- Cs2 I6 Ta1 (Fm-3m), Te<sub>I</sub> center, 1/24 substitution: r2SCAN meta-GGA near-Fermi-level density of states (DOS, window half-width ≈ 0.4 eV) 0.675 states/eV per atom
- Au2 Cu4 Pd1 Sn5 (P3m1): vdW-DF3-opt2 near-Fermi-level density of states (DOS, window half-width ≈ 0.4 eV) 0.414 states/eV per atom
- Ca2Au4AgAl3 (P-4m2): DFT (PBEsol) near-Fermi-level density of states (DOS, window half-width ≈ 0.4 eV) 0.416 states/eV per atom
- Cu2 Sn1 Zr1 (P6<sub>3</sub>/mmc), V<sub>Sn</sub><sup>0</sup> center, simulation box of 32 atoms: r²SCAN+SOC near-Fermi-level density of states (DOS, window half-width ≈ 0.4 eV) 0.270 states/eV per atom
- Ga3 In1 N2 Sb2 (R3m): DFT (PBEsol) near-Fermi-level density of states (DOS, window half-width ≈ 0.4 eV) 0.252 states/eV per atom
- As1 Ge2 La6 Te3 (P-1), Ge<sub>i</sub><sup>0</sup> center, simulation box of 36 atoms: DFT (PBEsol) near-Fermi-level density of states (DOS, window half-width ≈ 0.4 eV) 0.354 states/eV per atom
- Co2 Si2 Zr1 (I4/mmm), Bi<sub>Zr</sub> center, 1/5 substitution: TM near-Fermi-level density of states (DOS, window half-width ≈ 0.4 eV) 0.555 states/eV per atom
- Hg1 Sn1 Sr1 (Cmc2<sub>1</sub>): DFT (PBEsol) near-Fermi-level density of states (DOS, window half-width ≈ 0.4 eV) 0.175 states/eV per atom
- Ru1 Si1 Y1 (P4/nmm): HSE06 hybrid DFT near-Fermi-level density of states (DOS, window half-width ≈ 0.4 eV) 0.472 states/eV per atom
- Ta1 Ti2 (P2<sub>1</sub>/m), Nb<sub>Ti</sub> center (site 1 of 8), 1/32 substitution: r2SCAN meta-GGA near-Fermi-level density of states (DOS, window half-width ≈ 0.4 eV) 1.324 states/eV per atom
- Ba1 Sr3 Zn2 (P4mm): r²SCAN+SOC near-Fermi-level density of states (DOS, window half-width ≈ 0.4 eV) 0.870 states/eV per atom
- Al1 Ga1 In4 Zr6 (I4/mmm): TM near-Fermi-level density of states (DOS, window half-width ≈ 0.4 eV) 0.683 states/eV per atom
- Cu2 Ni1 Pt1 (P4/mmm), V<sub>Pt</sub><sup>0</sup> center, simulation box of 32 atoms: optPBE-vdW near-Fermi-level density of states (DOS, window half-width ≈ 0.4 eV) 1.280 states/eV per atom, net μ<sub>spin</sub> per cell 0.001 Bohr magnetons, maximum local spin moment 0.000 Bohr magnetons
- Hf2 S1 (P6<sub>3</sub>/mmc), F<sub>S</sub> center, 1/8 substitution: OFR2 near-Fermi-level density of states (DOS, window half-width ≈ 0.4 eV) 0.554 states/eV per atom
- HfZrPd4In2 (P-6m2): DFT (PBEsol) near-Fermi-level density of states (DOS, window half-width ≈ 0.4 eV) 0.591 states/eV per atom
- As1 Mn1 Rb1 (P4/nmm): HSE06 hybrid DFT near-Fermi-level density of states (DOS, window half-width ≈ 0.4 eV) 0.237 states/eV per atom, maximum local spin moment 4.098 Bohr magnetons; vs measured: ordered moment 4.05 μB (for Mn, at 10.6 K, by neutron diffraction)
- Ag4 Ge1 Sb3 Te8 (R-3m), Br<sub>Te</sub> center (next to 3 Ag and 3 Sb), 1/16 substitution: MS-PBEl near-Fermi-level density of states (DOS, window half-width ≈ 0.4 eV) 0.289 states/eV per atom
- Ge6 Rh7 Sc4 (Im-3m): DFT-LDA near-Fermi-level density of states (DOS, window half-width ≈ 0.4 eV) 0.452 states/eV per atom
- tetragonal YC<sub>2</sub> (I4/mmm), Mo<sub>Y</sub> center, 1/16 substitution: WC near-Fermi-level density of states (DOS, window half-width ≈ 0.4 eV) 0.259 states/eV per atom
- Au1 Ca2 Cu1 (P4/mmm), Zn<sub>Cu</sub> center, 1/8 substitution: DFT (PBEsol) near-Fermi-level density of states (DOS, window half-width ≈ 0.4 eV) 0.639 states/eV per atom
- Al5 Mo1 (P6<sub>3</sub>22), Sb<sub>Mo</sub> center, 1/8 substitution: r²SCAN+SOC near-Fermi-level density of states (DOS, window half-width ≈ 0.4 eV) 0.308 states/eV per atom
- B1 Ni2 (Fm-3m): SCAN near-Fermi-level density of states (DOS, window half-width ≈ 0.4 eV) 0.393 states/eV per atom
- Ca2 Pt4 Sn3 Zn1 (P-4m2): r2SCAN meta-GGA near-Fermi-level density of states (DOS, window half-width ≈ 0.4 eV) 0.486 states/eV per atom
- Al3 Ti1 (I4/mmm), Zr<sub>Ti</sub> center (site 1 of 2), doped with 25% zirconium: mBEEF near-Fermi-level density of states (DOS, window half-width ≈ 0.4 eV) 0.359 states/eV per atom
- C1 Ta1 W1 (P-3m1): HSE12s near-Fermi-level density of states (DOS, window half-width ≈ 0.4 eV) 0.291 states/eV per atom
- Fe1 Nb5 (P4/mmm), Os<sub>Fe</sub> center, 1/4 substitution: DFT (PBEsol) near-Fermi-level density of states (DOS, window half-width ≈ 0.4 eV) 0.950 states/eV per atom, spin polarisation of the electronic states near the Fermi level 6.04 %, net μ<sub>spin</sub> per cell 1.456 Bohr magnetons, maximum local spin moment 1.177 Bohr magnetons
- Cr5 Rh1 (P4/mmm), Co<sub>Cr</sub> center (13-fold site), 1/20 substitution: DFT (PBEsol) (remark: doubtful) near-Fermi-level density of states (DOS, window half-width ≈ 0.4 eV) 1.068 states/eV per atom, spin polarisation of the electronic states near the Fermi level 12.16 %, net μ<sub>spin</sub> per cell 2.478 Bohr magnetons, maximum local spin moment 1.057 Bohr magnetons
- Ru1 V2 (P-3m1), Vac<sub>V</sub><sup>0</sup> center (next to 5 Ru and 9 V), simulation box of 36 atoms: HSE06 hybrid DFT (remark: doubtful: the average over energy may be far from the value at the Fermi level itself, and can even change the other way) near-Fermi-level density of states (DOS, window half-width ≈ 0.4 eV) 0.472 states/eV per atom
- Ir1 Mo3 (Pm-3n), Ce<sub>Mo</sub> center, 1/24 substitution: mBEEF near-Fermi-level density of states (DOS, window half-width ≈ 0.4 eV) 1.038 states/eV per atom
- Ti2TaNbAl11Hg (P4/mmm): mBEEF near-Fermi-level density of states (DOS, window half-width ≈ 0.4 eV) 0.424 states/eV per atom
- Au3 Ba4 Zn1 (Pmm2), In<sub>Zn</sub> center, 1/4 substitution: r²SCAN+SOC near-Fermi-level density of states (DOS, window half-width ≈ 0.4 eV) 0.722 states/eV per atom
- Cu1 Te2 Ti6 (P-62m): r2SCAN meta-GGA near-Fermi-level density of states (DOS, window half-width ≈ 0.4 eV) 0.758 states/eV per atom